We ran GGA-PBE on rhombohedral La$_{2}$MoO$_{6}$ (R$\bar{3}$, rhombohedral) and found that its volume is 20.4 Å^3/atom. In experiments on La2MoO6 (I-42m), the volume is 14.85 Å³/atom (diffraction).
When cubic TiCo (Pm$\bar{3}$m, cubic) (biaxial ε$_{∥}$ = +1.5%, (001) plane) is calculated with vdW-DF-cx (remark: doubtful), the volume is 12.8 Å^3/atom.